First-principles data

Heusler MnCo2Si in Fm-3m / WC / magnetization M: 1.25 μB per atom [observed: saturation moment per atom 1.25 μB (Heusler L2_1, low temperature magnetometry)]
Zn₆Pt₄ScY in No. 71 / DFT-r2SCAN / ρ: 10.91 g/cc / mean NN distance: 2.657 Å / lattice parameter along the a axis: 5.195 Å / unit cell dimension b: 8.532 Å / c: 8.972 Å / avg. distance from Sc to its 6 NNs: 2.960 Å